First-principles data

HSE06 run on orthorhombic ordered Mg0.25Zn0.75Se0.5Te0.5 in Cmm2 finished: calculated bandgap energy = 2.07 eV
r2SCAN run on rhombohedral elemental rhodium in R-3m, at 3 gigapascals finished: ΔV/V0 = -1.047 %
r2SCAN run on monoclinic Pb7Se6Te in C2/m (remark: doubtful) finished: conduction-band effective mass = 0.16 m_0
MACE-MPA-0 (machine-learned potential) run on orthorhombic CrV2CN2 in Fmmm, under biaxial strain of -1% in the (001) plane finished: strain energy = 3.679 meV/atom, average in-plane stress (tensile positive) = -7.053 GPa
TM run on tetragonal Y2W in I4/mmm, at 8 gigapascals finished: DOS within ~0.2 eV of EF = 1.407 states/eV per atom, mean carrier speed at the Fermi energy = 3.271 10⁵ m/s
PET-OMat-S (machine-learned potential) run on orthorhombic MoPt3NiSi7 in Pmm2 finished: mean atomic volume = 15.8 Å³ per atom
MACE-MPA-0 (machine-learned potential) run on tetragonal FeCo5Ge2 in I4/mmm finished: lowest optical phonon frequency at Γ (imaginary shown as negative) = 72.46 cm⁻¹
PBEsol run on Ni3Sb in P63/mmc, at 15 GPa finished: mean atomic volume = 11.6 Å³ per atom; vs experiment: Ni3Sb (Pmmn) at ambient pressure: volume 13.02 Å³/atom (diffraction)
r2SCAN run on tetragonal Mg4MnSe4Te in I-4 finished: maximum local spin moment = 4.476 Bohr magnetons, atomic orbital magnetic moment (most magnetic element) = 0.011 Bohr magnetons
SCAN0 run on trigonal Mg6SSeTe4 in P3m1, [0001]–[11-20] shear strain: +3.38% finished: calculated bandgap energy = 3.62 eV
MS2 run on cubic PbHfS3 in Pm-3m finished: calculated bandgap energy = 0.86 eV
HSE06+D3 run on alpha-oxygen (O), initial symmetry C2/c finished: magnetic moment = 1.00 μB per atom
MACE-MPA-0 (machine-learned potential) run on orthorhombic Fe2CoPt2Ni3 in Pmmm (remark: without LO-TO splitting) finished: highest-frequency Γ mode without LO–TO splitting = 237 cm⁻¹
HSE12s run on Sn2Re2Se5Te3 in P3m1 (remark: doubtful: the average over energy may be far from the value at the Fermi level itself, and can even change the other way) finished: DOS within ~0.4 eV of EF = 0.325 states/eV per atom
rev-vdW-DF2 run on TiMo3SSe7 in Pm finished: formation energy from the elements = -0.78 eV atom⁻¹
r2SCAN run on orthorhombic ordered Sr0.5Ca1.5VO4 in Amm2 finished: crystallographic density Dx = 4.247 g/cm3, mean nearest-neighbour distance = 2.033 Å, a-axis lattice constant = 5.289 Å, unit cell dimension b = 5.293 Å, lattice parameter c = 12.23 Å, mean Ca-site bond distance (CN = 9) = 2.585 Å
PBEsol run on hexagonal MnIrP in P-62m finished: lowest optical phonon frequency at Γ (imaginary shown as negative) = 82.50 cm⁻¹
MS1 run on In3BN2P2 in P3m1, -3.6% biaxial strain in the (0001) plane finished: mean atomic volume = 16.3 Å³ per atom
rMS-RPBEl run on trigonal GaB2NSb2 in P3m1 finished: DOS within ~0.2 eV of EF = 0.085 states/eV per atom
r2SCAN run on Mo in I4/mmm finished: DOS within ~0.4 eV of EF = 0.831 states/eV per atom
RS-DDH run on bridgmanite (magnesium metasilicate) in Pnma finished: calculated minimum direct band gap = 9.293 eV; vs experiment: MgSiO3 (enstatite, Pbca): band gap 8.8 eV (300 K, normal-incidence specular reflectance)
HSE06 run on orthorhombic Cu2CdSiSe2Te2 in Fmm2, under biaxial strain of -1.5% in the (100) plane finished: calculated minimum direct band gap = 1.212 eV, strain energy = 3.832 meV/atom, average in-plane stress (tensile positive) = -1.583 GPa
PBEsol run on orthorhombic ordered HfSi0.5Ge0.5 in Pmmm finished: calculated bandgap energy = 0.00 eV
r2SCAN run on CuZr in Cm, -3% uniaxial strain along [001] finished: a-axis lattice constant = 6.630 Å, unit cell dimension b = 8.312 Å, lattice parameter c = 5.116 Å, crystallographic density Dx = 7.437 g/cm3, mean nearest-neighbour distance = 2.623 Å, shortest Zr–X distance (X in the first shell) = 2.614 Å; vs experiment: unstrained CuZr (amorphous): density 7.404 g/cm³
PBEsol run on Na2AuCoO4 in Pm, +2% biaxial strain in the (100) plane finished: longest center-to-vertex distance in the Na coordination polyhedron = 2.624 Å, out-of-plane strain normal to (100) = -0.389 %
SevenNet-0 (machine-learned potential) run on NbRuCo2 in I4/mmm (remark: doubtful: it relaxed to a cell whose proportions differ from the given one's by over 8%) finished: formation energy from the elements = -0.10 eV atom⁻¹
PBEsol run on monoclinic Ca2SrAl2As4 in C2/m finished: mean atomic volume = 24.1 Å³ per atom
HSE06 run on trigonal Ge3S2Te4 in P3m1, (0001) in-plane biaxial strain of +1%, no out-of-plane cell relaxation finished: DOS within ~0.2 eV of EF = 0.466 states/eV per atom
optB86b-vdW run on rhombohedral Nb3Mo3PbGe in R3 finished: formation energy from the elements = -0.02 eV atom⁻¹
HSE06 run on trigonal CaPb2Te3 in P-3m1, with the lattice vectors of SrPb2Te3 finished: mean nearest-neighbour distance = 3.282 Å, mean Ca-site bond distance (CN = 6) = 3.262 Å
r2SCAN run on tetragonal Zr2CoZn in P4/mmm (remark: not the ground state; doubtful) finished: DOS within ~0.2 eV of EF = 0.725 states/eV per atom, mean carrier speed at the Fermi energy = 3.241 10⁵ m/s
mBEEF run on rhombohedral IrAlF6 in R-3 finished: conduction-band effective mass = 3.08 m_0